DFT-r2SCAN predicts that GaGdZn [No. 194] has a net spin moment of 2.46 μ_B/atom.
DFT-HSE06 predicts that C12O12Ru4S4 [No. 217] (1.5 GPa) has a CBM effective mass of 2.53 m_e.
HSE06+BSE predicts that F2GeO6P2 [No. 147] has a binding energy of the lowest zero-momentum exciton of 1.609 eV, a lowest bright exciton energy of 6.186 eV and an index of refraction at 589 nm (excitons included) of 1.654.
DFT-r2SCAN gives AsB3Ga4N6 [No. 160] an average volume per atom of 10.2 Å³/atom.
mTASK predicts that Hf2Zr2S7Se [P3m1] (+2% uniaxial strain along [0001], other dimensions held) has a direction-averaged hole mass mh (harmonic mean) of 0.369 m_e.
DFT-PBEsol predicts that FeMn2Si [No. 123] has a net spin moment of 1.39 μ_B/atom.
HSEsol+SOC predicts that C4H10NO5Re [No. 29] (1 GPa) has a calculated band gap Eg of 5.21 eV.
DFT-HSE06 predicts that Ca4ClS2Sb [No. 139] (constrained to the Ca4AsS2Cl lattice) has a calculated minimum direct band gap of 1.822 eV, a GH of 35.40 GPa, a polycrystalline Young's modulus (Hill) of 88.56 GPa, a C11 of 147.5 GPa, a C12 of 23.00 GPa and a C13 of 21.74 GPa.
HSE12s gives BaCuO2 [Cmmm] (+0.8% uniaxial strain along [010]) a strain-induced change in total energy of 0.728 meV atom⁻¹ and a uniaxial stress (tension positive) of 1.923 GPa.
DFT-PBEsol gives HgPb4STe4 [No. 107] an average volume per atom of 30.8 Å³/atom.
DFT (LDA) gives Cs2TiI3Cl3 [Fmm2] a calculated band gap Eg of 0.74 eV.
In experiments on Mg2N3P (Cmc21), the band gap is 5.3 eV (powder, N K-edge X-ray emission and absorption spectroscopy). DFT-HSE06 predicts that wurtzite-derived Mg2N3P has a calculated band gap Eg of 5.13 eV.
DFT-PBEsol gives Na6Si2O7 [P2/c] a CBM effective mass of 0.46 m_e.
TASK predicts that ordered Si0.5Ge0.5 [No. 187] ((10-10) plane strained biaxially by -0.75%) has a direction-averaged hole mass mh (harmonic mean) of 0.204 m_e.
rev-vdW-DF2 gives MgMnCl4 [P2/m] a calculated band gap Eg of 1.70 eV.
rMS-RPBEl predicts that C2H12Ga2N2 [No. 14] (+1.5% [001]/[010] shear strain) has a CBM effective mass of 1.08 m_e.
MACE-MPA-0 (machine-learned potential) predicts that Co2Pd2GaSb [P-6m2] has a bulk modulus of 152 GPa.
DFT-PBEsol predicts that Fe3Pd8 [No. 12] has a net spin moment of 1.08 μ_B/atom.
vdW-DF3-opt2 predicts that AgSbSn2 [No. 166] ((0001) biaxial strain, ε∥ = -1.5%, ε⊥ = 0) has a calculated band gap Eg of 0.00 eV.
DFT-r2SCAN gives OS2Sn6Te3 [No. 12] an average volume per atom of 26.4 Å³/atom.
PET-OMAD-S (machine-learned potential) gives Al7As6InP2 [No. 6] a GH of 35.22 GPa, a polycrystalline Young's modulus (Hill) of 90.29 GPa, a νH of 0.282, a calculated Vickers hardness (empirical relation) of 5.319 GPa, a polycrystalline longitudinal sound velocity of 5.594 km/s and a transverse elastic wave velocity in the polycrystal of 3.084 km/s.
DFT-PBEsol predicts that Au2LiMn [No. 225] (parallel spin alignment) has a net spin moment of 1.07 μ_B/atom.
MACE-MPA-0 (machine-learned potential) predicts that LiO4ScZn2 [No. 121] has an average volume per atom of 12.4 Å³/atom.
DFT-r2SCAN predicts that Cu2Sc3Si4 [No. 12] has a ΔEf of -0.67 eV per atom.